DFT results

With DFT (PBE), we obtain for monoclinic In$_2$Y$_3$Al$_3$N$_8$ in Cm a calculated lowest direct band-gap energy E$_{dir}$ of 1.481 eV.
With optB88-vdW, we obtain for alpha-cristobalite GeO2 in P41212 (-1% biaxial strain in the (001) plane) a calculated lowest direct band-gap energy E$_{dir}$ of 3.059 eV. When unstrained GeO2 (rutile, P42/mnm) is measured, the optical gap is 5.35 eV (direct-allowed transition).
Calculations on rhombohedral GaP in R-3m with PBE0@PBE yield a calculated lowest direct band-gap energy E$_{dir}$ of 2.512 eV. Measurements on GaP (F-43m) find a smallest direct gap of 2.88 eV (0 K, optical absorption).
Calculations on CdI2-type SnSe$_2$ (2 GPa) with r2SCANh yield a calculated lowest direct band-gap energy E$_{dir}$ of 1.612 eV. As measured, SnSe2 (CdI2 type, P-3m1) at ambient pressure has a smallest direct gap of 1.97 eV (single crystal, 77 K, allowed direct transitions, optical absorption edge).
Calculations on rhombohedral SnCdS$_2$ in R-3m with HSE06@PBE yield a calculated lowest direct band-gap energy E$_{dir}$ of 1.151 eV.
With HSE06@PBE, we obtain for monoclinic Ga$_8$PAs$_7$ in Cm a calculated lowest direct band-gap energy E$_{dir}$ of 1.029 eV.
Calculations on orthorhombic MgZn$_3$S$_4$ in Pmm2 (under biaxial strain of +3% in the (001) plane) with DFT (LDA) yield a calculated lowest direct band-gap energy E$_{dir}$ of 2.246 eV. When Zn0.75Mg0.25S (alloy, P63mc) is measured, the band gap is 3.95 eV (film, 300 K, optical transmission).
With DFT (r2SCAN), we obtain for rhombohedral CdSnF$_6$ in R-3 a calculated lowest direct band-gap energy E$_{dir}$ of 4.630 eV.
Calculations on a two-dimensional (2D) nanosheet of WMoSe$_4$ with DFT (PBE) yield a calculated lowest direct band-gap energy E$_{dir}$ of 1.468 eV.
Calculations on monoclinic SiGeO$_4$ in P2$_1$ with PBE+D3 yield a calculated lowest direct band-gap energy E$_{dir}$ of 4.331 eV.
With hybrid DFT (HSE06), we obtain for Mo2SSe2Te in P3m1 a calculated lowest direct band-gap energy E$_{dir}$ of 1.189 eV.
Calculations on MgGeN2 in P3m1 (+1.6% biaxial strain in the (0001) plane) with hybrid DFT (HSE06) yield a calculated lowest direct band-gap energy E$_{dir}$ of 1.246 eV. When MgGeN2 (Pna21) is measured, the band gap is 4.28 eV (film, optical transmittance).
Calculations on hexagonal SnMoS$_4$ in P-6m2 (under biaxial strain of -0.75% in the (0001) plane) with DFT (PBEsol) (remark: doubtful: the gap is so narrow that the bands may be crossed or inverted) yield a calculated lowest direct band-gap energy E$_{dir}$ of 1.213 eV.
With LAK, we obtain for a two-dimensional (2D) nanosheet of Bi$_5$SbS$_9$ (ε$_{biax}$ = +2% in plane) a calculated lowest direct band-gap energy E$_{dir}$ of 1.436 eV.
With HSE06@PBE, we obtain for monoclinic Ge$_3$Si$_3$N$_8$ in Pm (under biaxial strain of +1.6% in the (010) plane) a calculated lowest direct band-gap energy E$_{dir}$ of 4.516 eV.
Calculations on tetragonal Ga$_2$S$_2$Te in I4$_1$md (under biaxial strain of +3.6% in the (001) plane, other dimensions fixed) with DFT (LDA) yield a calculated lowest direct band-gap energy E$_{dir}$ of 1.898 eV.
Calculations on monoclinic TiSiC$_2$ in Cm (under biaxial strain of +1.6% in the (001) plane, other dimensions fixed) with DFT (r2SCAN) yield a calculated lowest direct band-gap energy E$_{dir}$ of 1.206 eV.
With HSEsol, we obtain for trigonal Ba$_2$SrTi$_3$O$_9$ in P3m1 (under uniaxial strain of +2% in the [1-100] direction) a calculated lowest direct band-gap energy E$_{dir}$ of 3.805 eV.
With DFT (PBEsol), we obtain for cubic Zn$_4$SeS$_3$ in P-43m a calculated lowest direct band-gap energy E$_{dir}$ of 1.788 eV.
With hybrid DFT (HSE06), we obtain for orthorhombic Sr$_2$LaTaO$_6$ in Pmm2 a calculated lowest direct band-gap energy E$_{dir}$ of 4.143 eV.
Calculations on rhombohedral Bi$_2$Se$_3$ in R-3m (under biaxial strain of +3% in the (0001) plane, other dimensions fixed) with PBE0 yield a calculated lowest direct band-gap energy E$_{dir}$ of 1.086 eV. Experiment gives Bi2Se3 (layered, ambient-pressure phase, R-3m) a band gap of 0.16 eV (optical).
With HSE06@PBE, we obtain for cubic perovskite cesium cadmium fluoride (+1% (001) biaxial strain) a calculated lowest direct band-gap energy E$_{dir}$ of 6.526 eV.
With PBE0@PBE, we obtain for lithium nitrate in R3m, rhombohedral a calculated lowest direct band-gap energy E$_{dir}$ of 5.400 eV.
Calculations on trigonal Cu$_2$InGaO$_4$ in P-3m1 (under biaxial strain of +2.4% in the (10-10) plane) with DFT (PBEsol) (remark: doubtful: the gap is so narrow that the bands may be crossed or inverted) yield a calculated lowest direct band-gap energy E$_{dir}$ of 0.618 eV.